{"formula": "Os2KO6", "sg": "Fd-3m, #227", "xc": "vdW-DF2", "magnetic moment [μ_B/atom]": 0.00}
{"formula": "B1 caesium hydride", "xc": "DFT-PBE", "bulk modulus K [GPa]": 9, "experimental value": "bulk modulus 8 GPa (powder, high-pressure X-ray diffraction)"}
{"formula": "alpha-cerium dicarbide", "xc": "r2SCANh", "V/N [Å^3/atom]": 16.2, "experimental value": "volume 16.21 Å³/atom (diffraction)"}
{"formula": "C15 Al2Sc", "xc": "BEEF-vdW", "E_form [eV atom⁻¹]": -0.49, "experimental value": "formation enthalpy -141.6 kJ/mol (reaction calorimetry)"}
{"formula": "AlTa4C3 MAX phase", "xc": "optB88-vdW", "elastic stiffness c33 [GPa]": 410, "elastic stiffness c44 [GPa]": 136, "elastic stiffness c66 [GPa]": 158}
{"formula": "NiLa", "sg": "Cmcm, #63", "xc": "DFT-PBEsol", "V/N [Å^3/atom]": 21.7}
{"formula": "Ba2SmInSe5", "sg": "Cmc21", "xc": "optB86b-vdW", "E_form [eV atom⁻¹]": -1.69}
{"formula": "cubic germanium(II) telluride", "xc": "DFT-PBEsol", "E_form [eV atom⁻¹]": -0.09, "experimental value": "GeTe (R3m): formation enthalpy -7.8 kcal/mol (298 K)"}
{"formula": "MnCoNiLi3O6", "sg": "C2, #5", "xc": "PBE+D3", "remark": "the highest polar mode's", "frequency of the q = 0 transverse optical mode [cm-1]": 579}
{"formula": "NiTa2O6", "sg": "P42/mnm", "case": "on the r2SCAN+U structure", "xc": "B3LYP", "calculated band-gap energy [eV]": 4.67}
{"formula": "ZrBa2S4", "sg": "I4/mmm, #139", "case": "r2SCAN+rVV10 optimized structure", "xc": "r2SCAN0", "calculated Eg^dir [eV]": 2.42}
{"formula": "Ba3Tb2P4S16", "sg": "Pbcn", "xc": "DFT-r2SCAN", "V/N [Å^3/atom]": 25.4, "experimental value": "volume 24.74 Å³/atom (293 K, diffraction)"}
{"formula": "filled skutterudite Fe4LaSb12", "xc": "r2SCANh", "V/N [Å^3/atom]": 23.1}
{"formula": "magnesium aluminium oxide spinel", "xc": "r2SCAN+rVV10", "longitudinal acoustic velocity (vL) [km/s]": 9.80, "shear sound velocity [km/s]": 5.45, "Debye temperature θD [K]": 843, "experimental value": "longitudinal speed of sound 9.956 km/s (spinel, single crystal, 298 K, natural ordered spinel, isotropic average from single-crystal elastic constants, resonant ultrasound), transverse speed of sound 5.65 km/s (spinel, isotropic polycrystalline average), Debye temperature 862 K (300 K, from elastic constants)"}
{"formula": "rubidium calcium trifluoride", "sg": "Pm-3m, #221", "xc": "B3LYP", "effective isotropic shear modulus μ [GPa]": 27.4, "E_iso [GPa]": 69.4, "isotropic Poisson ratio ν": 0.266, "elastic stiffness c11 [GPa]": 105, "elastic stiffness c12 [GPa]": 21.5, "elastic stiffness c13 [GPa]": 21.5, "experimental value": "shear modulus 27.28 GPa (cubic perovskite, 298 K, Hill average of measured single-crystal elastic constants, ultrasonic pulse), Poisson's ratio 0.27 (cubic perovskite, 298 K, Hill average of measured single-crystal elastic constants, ultrasonic pulse)"}
{"formula": "chalcopyrite copper aluminium ditelluride", "xc": "MS2", "E_form [eV atom⁻¹]": -0.35}